Benchmark for C12H14N2O2S4 (P21/c)

### Volume
| source | value | notes |
|---|---|---|
| lab | 11.36 Å³/atom | 296 K, diffraction |
| r²SCAN+rVV10 | 10.63 Å³/atom | calculated |
| HSE06+D3 | 11.16 Å³/atom | calculated |
| rVV10 | 10.68 Å³/atom | calculated |
| r²SCAN+D3(BJ) | 10.78 Å³/atom | calculated |